Simulation summary

At the MS-PBEl level, AlZnMg [No. 189] (remark: doubtful: it includes the strain energy of another functional's geometry) shows a formation energy of -0.07 eV per atom.
According to rMS-RPBEl, YSeF [No. 187] (remark: doubtful: it includes the strain energy of another functional's geometry) has a formation energy of -2.77 eV per atom.
According to r2SCAN, TiAl5 [Cmmm] has a formation energy of -0.22 eV per atom.
At the revTPSS level, Rb3CsC4O4 [No. 38] (remark: doubtful: it includes the strain energy of another functional's geometry) shows a formation energy of -0.84 eV per atom.
According to PBEsol, Zn2Au2Sr [No. 129] has a formation energy of -0.49 eV per atom.
According to r2SCAN, Sc2S3 [No. 15] has a formation energy of -2.21 eV per atom. In experiments on Sc2S3 (Fddd), the formation enthalpy is -1171.5 kJ/mol, or -2.4284 eV/atom (298 K).
At the HSE06 level, Pd3InSn [C2/m] (remark: doubtful: it includes the strain energy of another functional's geometry) shows a formation energy of -0.66 eV per atom.
According to r2SCAN, BeMg2Hg2Se3Te2 [No. 8] has a formation energy of -0.69 eV per atom.
At the PBEsol level, TaRb2FrTe4 [No. 121] shows a formation energy of -0.71 eV per atom.
According to PBEsol, Ga2Au3AgTi2 [No. 99] has a formation energy of -0.25 eV per atom.
At the PBEsol level, BiNiTe [No. 156] shows a formation energy of -0.19 eV per atom.
At the LDA level, L10 CuAu (remark: doubtful: it includes the strain energy of another functional's geometry) shows a formation energy of -0.04 eV per atom. When it is measured, the formation enthalpy is -18 kJ/mol, or -0.0932 eV per atom (at 320 K, by liquid tin solution calorimetry).